DFT results

MS-PBEl predicts that cubic Mn3Pb (Pm-3m) (remark: not the ground state) has a volume of 17.2 Å³ per atom.

PET-OMat-S (machine-learned potential) predicts that Y3LuNi4Sb4 (P-43m) has a volume of 21.1 Å³ per atom.

r2SCAN gives L21 GdInPd2 (biaxially strained by +1% in the (001) plane) a volume of 19.7 Å³ per atom. When unstrained GdInPd2 (Fm-3m) is measured, the volume is 19.27 Å³/atom (diffraction).

HSE06 gives Hf2CoCuGe2 (P3m1) a volume of 15.7 Å³ per atom.

LDA gives α-CdO4S (Pmn21) (at a pressure of 4 GPa) a volume of 11.1 Å³ per atom. Experimentally, CdO4S (Pmn21) at ambient pressure has a volume of 12.12 Å³/atom (diffraction).

PBEsol predicts that hexagonal Al4C4Si (biaxially strained by -1.5% in the (0001) plane) has a volume of 10.9 Å³ per atom. In the lab, unstrained Al4C4Si (P63mc) shows a volume of 11.20 Å³/atom (298 K, diffraction).

rSCAN gives cubic Cu2O (Pn-3m) a volume of 12.8 Å³ per atom. Experimentally, it has a volume of 12.97 Å³/atom (diffraction).

revTPSS gives trigonal SSc2 (P-3m1) a volume of 20.6 Å³ per atom.

r2SCAN gives tetragonal Br4Cs2Pd (I4/mmm) a volume of 43.0 Å³ per atom.

r²SCAN+rVV10 predicts that B2 IrAl (Pm-3m) (+0.75% biaxial strain in the (110) plane) has a volume of 13.5 Å³ per atom.

r²SCAN+D3(BJ) gives Si3GeS4Se4 (Imm2) a volume of 25.1 Å³ per atom.

PBE0 predicts that tetragonal BiLiO6Ti2 (P4mm) has a volume of 12.8 Å³ per atom.

PBEsol predicts that monoclinic Ca2HfP3SbZr (Pm) has a volume of 21.9 Å³ per atom.

r2SCAN gives orthorhombic AsGeMgP (I212121) a volume of 23.3 Å³ per atom.

r2SCAN gives tetragonal InSbTi (P4/nmm) a volume of 21.8 Å³ per atom.

r2SCAN gives AlB2-type CaSi2 (at a pressure of 5 GPa) a volume of 19.0 Å³ per atom. When CaSi2 (P-3m1) at ambient pressure is measured, the volume is 22.25 Å³/atom (diffraction).

rVV10 predicts that Bi2Te2Se (C2/m) has a volume of 34.0 Å³ per atom.

r2SCAN gives YIrSi3 (I4mm) a volume of 17.1 Å³ per atom.

r²SCAN+rVV10 predicts that CaNiSi2 (C2/m) has a volume of 17.2 Å³ per atom.

r²SCAN+rVV10 gives trigonal Sb2Sn2Te5 (P-3m1) a volume of 32.4 Å³ per atom.

HSE06 predicts that hexagonal InSiTi6 (P-6m2) has a volume of 16.6 Å³ per atom.

AM05 gives MgHgS2 (I41/amd) a volume of 19.4 Å³ per atom.

PBEsol gives KLaS2 (P63/mmc) a volume of 28.2 Å³ per atom. In experiments on KLaS2 (R-3m), the volume is 28.79 Å³/atom (300 K, diffraction).

PET-OMat-S (machine-learned potential) gives Zr3MoPd2Si3 (Amm2) a volume of 16.7 Å³ per atom.